[HSE06] In2O3 (Pbcn): atomic volume = 12.3 Å³/atom; vs measured: In2O3 (R-3c): volume 12.61 Å³/atom (diffraction)
[PBEsol] Sn3MnO (Pm-3m): atomic volume = 20.4 Å³/atom
[MACE-MPA-0 (machine-learned potential)] GaInW2O8 (Imm2, no. 44), pressurized to 1.5 GPa: atomic volume = 11.9 Å³/atom
[r2SCAN] Hg2MgTe3 (Cmc21, no. 36): atomic volume = 34.9 Å³/atom
[r2SCAN+D3(BJ)-ATM] Zn3SSeTe (Cm, no. 8): atomic volume = 23.1 Å³/atom
[BEEF-vdW] Sc2AgGa3 (Pmm2): atomic volume = 18.6 Å³/atom
[r2SCAN+rVV10] CrNiCuS4 (I222, no. 23): atomic volume = 18.7 Å³/atom
[AM05] Ag3Pt (Pm-3m, no. 221), +3% strain applied along the [111] axis: atomic volume = 16.3 Å³/atom
[r2SCAN] CaSrNCl (R3m, no. 160): atomic volume = 20.9 Å³/atom
[r2SCAN+D3(BJ)+SOC] ZnHg2SeTe2 (Imm2, no. 44), -1.2% strain applied along the [100] axis: atomic volume = 30.1 Å³/atom
[r2SCAN] AlBAs2 (P-4m2, no. 115), (100) in-plane biaxial strain of -3%: atomic volume = 17.3 Å³/atom
[PBEsol] GaInPAs (P3m1, no. 156): atomic volume = 24.0 Å³/atom
[r2SCAN] Al5PdTi (P4/mmm, no. 123): atomic volume = 16.2 Å³/atom
[TM] Ba3As2P4N8O6 (P-1, no. 2), +2.4% strain applied along the [001] axis: atomic volume = 13.7 Å³/atom
[PBEsol] In3Hg3As2PSe3 (Cm, no. 8), (010) in-plane biaxial strain of +3%: atomic volume = 28.9 Å³/atom
[PET-MAD-S 1.6 (machine-learned potential)] ScYSe2 (R3m, no. 160): atomic volume = 22.2 Å³/atom